triclinic rubrene (C42H28) (P-1): calculated and measured properties

Volume: calculated: HSE06+D3 9.596 Å³/atom; r2SCAN+rVV10 9.327 Å³/atom | expt.: 9.95 Å³/atom (123 K, diffraction)
Band gap: calculated: r2SCAN+rVV10 1.34 eV; HSE06+D3 1.93 eV; LDA 1.33 eV; r2SCANh 1.91 eV; PBEsol+D3(BJ) 1.32 eV; SOGGA 1.32 eV | expt.: 3.4 eV (upper end of the quoted range of measured gaps); 2.4 eV (optical gap, lowest singlet exciton); 2.9 eV (lower end of the quoted range of measured gaps); 2.38 eV (optical gap, 20 K, transmission EELS)